Computed values

formula & space group & system & theory & E$_{vac}$ − E$_{F}$ [eV] & measured \\
\hline
B2 AlNi & Pm-3m, #221 & (110) slab, slab thickness = 6.1 Å & DFT-PBE & 4.7 & work function = 4.81 eV (CsCl structure (B2), (110) face, photoemission low-energy cutoff) \\
AgSiF₆ & P1̄ & ultrathin sheet, thickness 1 layer & PBE+D3(BJ) & 8.6 & - \\